First-principles data

Ta2Nb3O12 [Pbcn] was studied in r2SCAN meta-GGA, where its compression modulus equals 70 GPa.
Mn5PdS8 [F-43m] was studied in HSE06 hybrid DFT, where its calculated bandgap energy equals 0.0 eV.
Within r2SCAN meta-GGA, Ca12PtV7O32 [P1] is found to have a D_calc of 3.87 g/cc, a ΔE vs. competing phases of 28 meV/atom and an energy of cohesion of 5.87 eV atom⁻¹.
Ni5InAl2 [I4/mmm] was studied in r2SCAN meta-GGA, where its shear modulus G equals 63 GPa and its elastic modulus equals 168 GPa.
YZrSn [I4/mmm] was studied in r2SCAN meta-GGA, where its D_calc equals 6.27 g/cc, its ΔE vs. competing phases equals 27 meV/atom, its energy of cohesion equals 5.04 eV atom⁻¹ and its density of states at the Fermi energy equals 0.57 per eV per atom.
A neutral O vacancy (VO) in Cu6TiO8 [I422] (O-rich) was studied in r2SCAN meta-GGA, where its formation energy equals 1.9 eV.
A neutral O vacancy (VO) in pseudowollastonite-type strontium metasilicate (O-rich) was studied in r2SCAN0, where its formation energy equals 6.0 eV.
The (001) surface of Pd4B [C2/c] was studied in RPBE (remark: on (001), next to Pd, at a higher saddle than the lowest, with the bond at 1.91 Å), where its O2 dissociation TS energy (RPBE) equals 0.30 eV.
Within r2SCAN meta-GGA, the (001) face of Tl2Cu2SnS4 [Ibam] is found to have a γ_surf of 0.2 J/m².
Rb24La7VSb16O48 [P-3m1] was studied in HSE06 hybrid DFT, where its calculated bandgap energy equals 3.4 eV.
The (101) face of La3ZnO [Imma] was studied in r2SCAN meta-GGA (remark: on the La side of (101), with the saddle 0.09 eV below the gas), where its Ea(NH3(g) dissociative adsorption, r2SCAN) equals 0.00 eV.
Within r2SCAN meta-GGA, AgMg2InS4 [Cm] is found to have a D_calc of 3.52 g/cc, a ΔE vs. competing phases of 37 meV/atom and an energy of cohesion of 3.65 eV atom⁻¹.
Within DFT (PBEsol), SrNi2Ge [P63/mmc] is found to have a D_calc of 6.18 g/cc, a ΔE vs. competing phases of -28 meV/atom and a density of states at the Fermi energy of 0.57 per eV per atom.
Cu3VSe3S [R3m] was studied in HSE06 hybrid DFT, where its calculated minimum direct energy gap equals 2.09 eV and its bandgap calculated with spin–orbit coupling (SOC) equals 1.70 eV.
Within r2SCAN+rVV10, sphalerite-type cadmium selenide is found to have an atomic volume of 28 Å3/atom. Measurements on CdSe (P63mc) find a volume of 28.05 Å³/atom (diffraction).
AgScSe2 [R3m] was studied in r2SCAN+rVV10, where its atomic volume equals 23 Å3/atom.
Pb5Ti5O14 [P1] was studied in DFT (PBEsol), where its D_calc equals 7.96 g/cc and its ΔE vs. competing phases equals 97 meV/atom.
Within the study of a defect (r2SCAN, against HSE06's band edges), interstitial O in Mg2GeO4 [Fd-3m] is found to have an E_f(defect) at EF = (EV + EC)/2 for the most favorable chemical potentials of 3.99 eV and a midgap interstitial formation energy E_form relative to the elemental phase of 2.89 eV.
An interstitial Ru atom (Ru_i) in Hf2AlN MAX phase was studied in r2SCAN meta-GGA, where its volume occupied by a single inserted Ru atom equals 8.6 Å³ and its change in total magnetic moment of the cell on adding one Ru atom equals 0.00 Bohr magnetons.
Within RPA on RPBE's orbitals, for r2SCAN's lowest face, Mg2ZrCu [I4/mmm] is found to have a RPA surface energy of 1.24 J/m².
Mg3In2Se6 [R3] was studied in r2SCAN+rVV10, where its atomic volume equals 28 Å3/atom.
The (0001) face of alpha-titanium(III) oxide was studied in r2SCAN meta-GGA, where its work function φ equals 3.4 eV. Experiment gives Ti2O3 (R-3c) a work function of 3.9 eV (single crystal, (10-12) face, UHV cleaved).
Within r2SCAN meta-GGA, CaNb15C8 [Cm] is found to have a ΔHf of -0.5 eV atom⁻¹.
Within RPBE, the (211) face of inverse perovskite Sr3PbO (remark: on (211), C next to Pb and Sr, O to Sr) is found to have a dissociation barrier of adsorbed CO (RPBE) of 1.57 eV, a RPBE activation energy for CO dissociation from the gas phase of 1.04 eV, a DFT-RPBE energy of side-by-side CO dissociation products of -0.47 eV and a CO dissociation TS energy (RPBE) of 1.044 eV.
Within the study of a defect in HSE06 (with r2SCAN's lattice and size correction), interstitial H in PON [I212121] is found to have a defect acceptor charge transition level (CTL) relative to EV from the HSE06 hybrid functional of 3.61 eV, a HSE06 trap depth of the deepest defect level, relative to the nearest band edge of 3.17 eV, a depth of the hydrogen interstitial donor level below the conduction band edge, from HSE06 of 3.17 eV and a HSE06 formation energy of H_i⁺ at the VBM (H2 gas reference) of -1.47 eV.
Sc4CN [P2/m] was studied in r2SCAN meta-GGA (remark: 67% if the elements aren't told apart), where its percentage of total facet area from the dominant form in the equilibrium morphology equals 48 %.
Within r2SCAN meta-GGA, a neutral O vacancy (VO) in Sr4Cu2O7 [P2_1/c] (O-rich) is found to have a formation energy of 1.3 eV.
Within r2SCAN meta-GGA, Ti6AlSn [P-6m2] is found to have a ΔHf of -0.3 eV atom⁻¹.
Zr5N2 [C2/c] was studied in r2SCAN, with faces that a learned potential relaxed and DFT didn't, where its formation energy of a 5 nm nanoparticle from MLIP-relaxed slabs (no DFT relaxation) equals -0.864 eV atom⁻¹.
TlAsO2 [Pbcm] was studied in the study of doping limits (r2SCAN+rVV10, against HSE06's band edges), where its upper limit of the Fermi level under n-type doping, measured down from the CBM equals 1.08 eV.
Within r2SCAN meta-GGA, the (100) face of LaSnO [P4/nmm] is found to have a work function φ of 2.7 eV.
Within r2SCAN meta-GGA, the (21-30) face of BiAuO2 [P6_3/mmc] (remark: perhaps lowered by a distortion) is found to have a γ_surf of 0.1 J/m².